## Co2Ni3Si10 [Immm]
GFN1-xTB (tight binding) results
volume: 14 Å³ per atom

## WMoS2Te2 [P-6m2], +1% uniaxial strain parallel to [0001]
PBE+D3(BJ) results
energy relative to the unstrained cell: 0.339 meV/atom
uniaxial stress, positive in tension: 0.640 GPa

## Cr2AgTe4 [Fd-3m], +1% biaxial strain parallel to (001)
PET-OMat-S (machine-learned potential) results
energy relative to the unstrained cell: 0.916 meV/atom
mean in-plane stress, positive in tension: 0.557 GPa

## Ti3MoAl8 [Imm2], -2% uniaxial strain parallel to [100]
r²SCAN results
density of states within about 0.4 eV of the Fermi level: 0.501 states/eV per atom

## ZrSiO4 [F-43m], using the GeSiO4 cell parameters
rigid-ion Morse (force field) results
remark: without LO-TO splitting
highest zone-center phonon frequency: 1623 cm⁻¹
expt.: unstrained ZrSiO4 (zircon, tetragonal, I41/amd): highest zone-centre phonon 1008 cm⁻¹ (Raman spectroscopy)

## Na3V2FeO6 [C2/m]
r²SCAN results
net magnetic moment: 0.0 μB per atom

## TaSbO5 [I4mm]
PBE results
lowest optical phonon at the zone centre (negative if imaginary): -152.0 cm⁻¹

## Ti2AlSn [P63/mmc]
PBE results
density of states within about 0.2 eV of the Fermi level: 0.885 states/eV per atom

## TiVCo2 [Pmm2], +2.4% (001) biaxial strain, out-of-plane dimension fixed
PET-OMAD-S (machine-learned potential) results
energy relative to the unstrained cell: 18.81 meV/atom
mean in-plane stress, positive in tension: 9.906 GPa

## Fe3CoPt2 [P3m1]
WC results
net magnetic moment: 1.7 μB per atom

## L12 CoNi3 [Pm-3m]
LDA results
density of states within about 0.2 eV of the Fermi level: 1.513 states/eV per atom
mean Fermi velocity: 2.213 10⁵ m/s
spin polarisation near the Fermi level: -78.42 %
largest spin moment on one atom: 1.631 μB
expt.: CoNi3 (alloy, Fm-3m): ordered moment 1.9 μB (for Co, neutron diffuse scattering)

## Pd3Fe [Pm-3m], using the Ni3Fe cell parameters
PBEsol results
mean distance to the nearest neighbour: 2.465 Å
mean distance from the Pd site to its 12 nearest neighbours: 2.465 Å

## Cd2AsCl [R-3m]
PW91 results
density of states within about 0.2 eV of the Fermi level: 0.210 states/eV per atom
mean Fermi velocity: 5.604 10⁵ m/s

## Ga5AlN6 [P3m1], +1.2% biaxial strain parallel to (0001)
PBE results
calculated smallest direct gap: 1.823 eV

## MgLi2 [Fd-3m]
LDA results
remark: without LO-TO splitting
highest zone-center phonon frequency: 546 cm⁻¹

## BaTiTe3 [P63/mmc]
AM05 results
density of states within about 0.2 eV of the Fermi level: 0.445 states/eV per atom